Calculated properties

Crystal; Symmetry; Case; measured; Theory; Remark; Calculated band gap E_g [eV]
Hf6ZrTiRh4; I4mm; -; -; LAK; -; 0.00
Pd2AuAl3; P4/mmm; -; -; HSE06; -; 0.00
Al1 La2 Pt2; Immm; on the lattice of La2Ni2Al; -; PBEsol; -; 0.00
Bi2 In2 Se5; P-3m1; -4.5% biaxial strain in the (0001) plane, other dimensions held; -; BEEF-vdW; -; 0.00
Ca1 N2 Sn1; I-42d; -; Ca1 N2 Sn1 (R-3m): band gap 2.3 eV (UV-vis diffuse reflectance); RS-DDH; -; 2.47
O11 Sc2 Si4; P-1; -; -; HSE06+D3(BJ); -; 6.15
ScAlF6; Fm-3m; -; -; GW (G0W0@HSE06); -; 12.30
tetragonal hafnium dioxide; -; +2% uniaxial strain along [110], other dimensions held; unstrained HfO2 (phase not stated): band gap 6.0 eV; GLLB-SC; -; 7.62
strontium metatantalate (SrTa2O6); P4/mmm; -; SrTa2O6 (phase not stated): band gap 4.4 eV (powder); DD-RSH-CAM; -; 4.40
Nb1 S4 Y1; I41/a; -; -; HSE06; -; 1.71
platinum monosulfide (PtS); P42/mmc; -4.5% biaxial strain in the (100) plane, other dimensions held; unstrained PtS (P42/mmc): optical gap 0.8 eV (298 K); GFN1-xTB (tight binding); -; 0.00
Ag1 Cu1 O10 S4; P-1; on the lattice of CuAgSe4O10; -; rVV10; doubtful: the gap is so narrow that the bands may be crossed or inverted; 0.03
Al2 As3 In3 P2; R3m; -; -; OFR2; -; 0.84
Au2 H1 P1 S4; P1; -; -; SOGGA11-X; -; 4.88
C1 N1 Nb2 Ta2; Pm; -; -; r2SCAN; -; 0.00
Au4 P1 Si1; R-3m; -; -; HSE06; -; 0.00
Hg2 P4 Pb1 Sn1; I-4; -; -; HSE06; -; 0.00
TiGe2; Fddd; on the lattice of TiSi2; unstrained TiGe2 (Fddd): band gap 0 eV (metallic, no gap); HSE06; -; 0.00
Al2 N3 Sc1; Cmc21; -; -; AK13; -; 3.41
Au5 Cr2 Pt1; I4/mmm; -; -; OFR2; -; 0.00
Al1 Cu1 Pt2; P4mm; -; -; HSE06; -; 0.00
Ni3 Si3 Ti2 Zr1; P3m1; +3% biaxial strain in the (0001) plane; -; r2SCAN; -; 0.63
Al1 Ta8; I4/mmm; -1% biaxial strain in the (001) plane; -; LDA; -; 0.00
titanium(IV) sulfide (TiS2); P21/c; -; TiS2 (C6, P-3m1): optical gap 0.7 eV (298 K, Ti1+xS2, x near 0); r2SCANh; -; 0.86